Calculated properties

Formula, Symmetry, Case, Method, Remark, Result, observed
Ti6CO2, P-31m, -, LDA, -, theoretical electronic band gap 0.00 eV, -
kesterite CZTSe, -, -, r2SCAN, -, atomic volume 23.1 Å³ per atom, Cu2ZnSnSe4 (I-42m): volume 22.93 Å³/atom (diffraction)
MoCr4N3, P63/mmc, -, PBEsol+DMFT, not the ground state, largest local d moment surviving at long times in the paramagnet 2.678 μ_B; largest unscreened (instantaneous) d-shell local moment 2.963 μ_B, -
BiAuCa, P63/mmc, under 2 GPa, BEEF-vdW, -, atomic volume 27.5 Å³ per atom, BiAuCa (F-43m) at ambient pressure: volume 26.80 Å³/atom (diffraction)
RbAsF4, C2, -, RPA@r²SCAN, doubtful: it includes the strain energy of another functional's geometry, formation energy from the elements -2.52 eV atom⁻¹, -
Ru2V2Ti2ZrHf, P-4m2, -, r2SCAN, not the ground state; doubtful, formation energy from the elements -0.39 eV atom⁻¹, -
YAgPo2, Imma, -, r2SCAN, -, formation energy from the elements -0.75 eV atom⁻¹, -
ZnMnF4, P-1, -, PBEsol, not the ground state, atomic volume 12.1 Å³ per atom, -
Pt2Ru2GeSi3, Pm, -, LDA, -, atomic volume 14.2 Å³ per atom, -
Ni2MnNb, I4/mmm, 120° spiral magnetic order, r2SCAN, doubtful, relative total energy (ferromagnetic start = 0) 149.2 meV per Mn atom, -
InScLa2O6, P21/c, -, HSE06, -, atomic volume 13.6 Å³ per atom, -
CrAs2 (chromium diarsenide), Pnnm, parallel (FM) spin order, r2SCAN, -, magnetic moment per atom 0.67 μB/atom, -